{"compound": "ordered HgS₀.₈Se₀.₂", "space_group": "Imm2", "method": "DFT-PBEsol", "G_Hill [GPa]": 15.42, "Hill-averaged Young's modulus [GPa]": 42.50, "polycrystalline Poisson's ratio ν (Hill average)": 0.378, "vL (polycrystal) [km s⁻¹]": 3.193, "speed of sound (shear waves, polycrystal) [km s⁻¹]": 1.413, "θD from elastic constants [K]": 160.2}
{"compound": "CdHgZn2TeSe3", "space_group": "Cm", "method": "DFT-PBEsol", "G_Hill [GPa]": 19.50, "Hill-averaged Young's modulus [GPa]": 52.22, "highest Γ-point phonon frequency of the simulation cell [1/cm]": 199.1, "formation energy referenced to the P-42m phases of CdHgZn₂Se₄ and CdHgZn₂Te₄ [meV atom⁻¹]": 12.59, "polycrystalline Poisson's ratio ν (Hill average)": 0.339, "vL (polycrystal) [km s⁻¹]": 3.563}
{"compound": "AuClI₂Rb₄", "space_group": "P2/m", "method": "SevenNet-l3i5+D3(BJ) (machine-learned potential)", "G_Hill [GPa]": 5.02, "Hill-averaged Young's modulus [GPa]": 13.35, "polycrystalline Poisson's ratio ν (Hill average)": 0.330, "vL (polycrystal) [km s⁻¹]": 2.240, "speed of sound (shear waves, polycrystal) [km s⁻¹]": 1.128, "θD from elastic constants [K]": 107.0}
{"compound": "Cu₂NiPt", "space_group": "I-4m2", "method": "PET-OMat-S (machine-learned potential)", "G_Hill [GPa]": 62.20, "Hill-averaged Young's modulus [GPa]": 167.4, "energy per atom referenced to the P4/mmm structure [meV atom⁻¹]": -3.88, "polycrystalline Poisson's ratio ν (Hill average)": 0.346, "vL (polycrystal) [km s⁻¹]": 4.582, "speed of sound (shear waves, polycrystal) [km s⁻¹]": 2.225}
{"compound": "LuO₈Si₂Ta", "space_group": "I-4m2", "method": "PET-OMAD-S (machine-learned potential)", "G_Hill [GPa]": 97.31, "Hill-averaged Young's modulus [GPa]": 254.0, "single-crystal elastic constant C11 [GPa]": 395.3, "single-crystal elastic constant C12 [GPa]": 77.14, "single-crystal elastic constant C13 [GPa]": 140.6, "single-crystal elastic constant C33 [GPa]": 467.8}
{"compound": "BeTe", "space_group": "P4₂/mnm", "method": "DFT (LDA)", "G_Hill [GPa]": 22.22, "Hill-averaged Young's modulus [GPa]": 59.19, "energy relative to zinc blende [meV atom⁻¹]": 78.98, "polycrystalline Poisson's ratio ν (Hill average)": 0.332, "vL (polycrystal) [km s⁻¹]": 4.191}
{"compound": "MgP₂", "space_group": "Pna2₁", "method": "PET-OMat-S+D3(BJ) (machine-learned potential)", "G_Hill [GPa]": 24.08, "Hill-averaged Young's modulus [GPa]": 63.36, "polycrystalline Poisson's ratio ν (Hill average)": 0.316, "vL (polycrystal) [km s⁻¹]": 6.489, "speed of sound (shear waves, polycrystal) [km s⁻¹]": 3.369, "θD from elastic constants [K]": 397.6}
{"compound": "CaF₆KSc", "space_group": "P-6", "method": "DFT-r2SCAN", "G_Hill [GPa]": 40.75, "Hill-averaged Young's modulus [GPa]": 106.4, "polycrystalline Poisson's ratio ν (Hill average)": 0.305, "vL (polycrystal) [km s⁻¹]": 6.354, "speed of sound (shear waves, polycrystal) [km s⁻¹]": 3.363}
{"compound": "CuSnY", "space_group": "P4/nmm", "method": "PET-OMat-S (machine-learned potential)", "G_Hill [GPa]": 37.96, "Hill-averaged Young's modulus [GPa]": 97.24, "single-crystal elastic constant C11 [GPa]": 128.5, "single-crystal elastic constant C12 [GPa]": 37.52, "single-crystal elastic constant C13 [GPa]": 51.52, "single-crystal elastic constant C33 [GPa]": 128.0}
{"compound": "Co₃Fe₃Si₃TaTi₂", "space_group": "Imm2", "method": "PET-OMat-S (machine-learned potential)", "G_Hill [GPa]": 96.94, "Hill-averaged Young's modulus [GPa]": 253.1, "highest Γ-point phonon frequency of the simulation cell [1/cm]": 356.0, "formation energy referenced to the F-43m phases of TiFeCoSi and TaFeCoSi [meV atom⁻¹]": -2.748, "polycrystalline Poisson's ratio ν (Hill average)": 0.305, "vL (polycrystal) [km s⁻¹]": 6.531}
{"compound": "Cu2YGaS4", "space_group": "I-4", "method": "DFT-PBEsol", "G_Hill [GPa]": 13.41, "Hill-averaged Young's modulus [GPa]": 38.05, "single-crystal elastic constant C11 [GPa]": 89.57, "single-crystal elastic constant C12 [GPa]": 68.71, "single-crystal elastic constant C13 [GPa]": 71.36}
{"compound": "Ta3Ni", "space_group": "Pm-3n", "method": "HISS", "G_Hill [GPa]": 108.5, "Hill-averaged Young's modulus [GPa]": 280.4, "single-crystal elastic constant C11 [GPa]": 450.1, "single-crystal elastic constant C12 [GPa]": 111.0, "single-crystal elastic constant C44 [GPa]": 79.88, "highest Γ-point phonon frequency of the simulation cell [1/cm]": 292.5}
{"compound": "PdSbSn", "space_group": "F-43m", "method": "PET-OMat-S (machine-learned potential)", "G_Hill [GPa]": 7.80, "Hill-averaged Young's modulus [GPa]": 22.68, "single-crystal elastic constant C11 [GPa]": 103.1, "single-crystal elastic constant C12 [GPa]": 72.11, "single-crystal elastic constant C44 [GPa]": 4.73, "polycrystalline Poisson's ratio ν (Hill average)": 0.454}
{"compound": "chalcopyrite AgGaSe₂", "method": "DFT-r2SCAN", "G_Hill [GPa]": 17.64, "Hill-averaged Young's modulus [GPa]": 48.06, "single-crystal elastic constant C11 [GPa]": 77.73, "single-crystal elastic constant C12 [GPa]": 49.95, "single-crystal elastic constant C13 [GPa]": 50.40, "single-crystal elastic constant C33 [GPa]": 67.76, "experimental value": "C11 = 80.1 GPa (inelastic neutron scattering), C12 = 51.6 GPa (inelastic neutron scattering), C13 = 52.6 GPa (inelastic neutron scattering), C33 = 70.7 GPa (inelastic neutron scattering)"}
{"compound": "As₄CdGa₂Pb", "space_group": "I-42m", "method": "DFT (LDA)", "G_Hill [GPa]": 31.76, "Hill-averaged Young's modulus [GPa]": 81.50, "single-crystal elastic constant C11 [GPa]": 90.52, "single-crystal elastic constant C12 [GPa]": 49.02, "single-crystal elastic constant C13 [GPa]": 48.05, "single-crystal elastic constant C33 [GPa]": 92.04}
{"compound": "ClCsK₂O", "space_group": "P4/mbm", "method": "SevenNet-l3i5 (machine-learned potential)", "G_Hill [GPa]": 9.91, "Hill-averaged Young's modulus [GPa]": 24.53, "single-crystal elastic constant C11 [GPa]": 32.55, "single-crystal elastic constant C12 [GPa]": 6.45, "single-crystal elastic constant C13 [GPa]": 6.66, "single-crystal elastic constant C33 [GPa]": 35.58}